Calculated properties

Compound & Space group & Theory & E_form [eV atom⁻¹] & experiment \\
\hline
FeLi2O4 & I-4 & DFT (PBE) & -1.5 & - \\
As5S7Cl7 & P1 & r2SCAN+D4 & -0.3 & - \\
MnAgCl3 & Pm-3m & r2SCAN+U & -1.0 & - \\
K6Mg5C8O24 & R-3 & r2SCAN+rVV10 & -2.1 & - \\
K2O2 & Cmce & DFT (r2SCAN) & -1.2 & formation enthalpy = -494.1 kJ/mol (298.15 K) \\
V3LiO6 & P21/c & DFT (r2SCAN) & -2.6 & - \\
PtF4 & Cmce & r2SCAN+rVV10 & -1.4 & PtF4 (Fdd2): formation enthalpy = -681.2 kJ/mol (at 298 K, by solution calorimetry) \\
Hg3AlF6 & R-3m & DFT (r2SCAN) & -2.2 & - \\
FeNiLi2O4 & C2/c & r2SCAN+U & -1.7 & - \\
Ag2NaPO4 & I-42m & DFT (r2SCAN) & -1.6 & - \\
NbAcBa2O6 & R-3 & DFT (r2SCAN) & -3.2 & - \\
K2CoMnO4 & P4mm & DFT (r2SCAN) & -1.6 & - \\